First-principles data

GeSi2Sn [P-4m2, No. 115], (110)-plane biaxial strain: -0.5% / DFT (LDA) / cell volume per atom: 23.4 Å³ per atom
GeBi2S2Te2 [I-4m2] / MACE-MPA-0 (machine-learned potential) / cell volume per atom: 30.1 Å³ per atom
Ni2O8Si2Sr [P-3m1, No. 164] / PBE+U / formation energy: -2.26 eV atom⁻¹
CdTe [P63mc] / DFT-PBEsol / cell volume per atom: 33.9 Å³ per atom [experimental value: CdTe (F-43m): volume = 34.01 Å³/atom (diffraction)]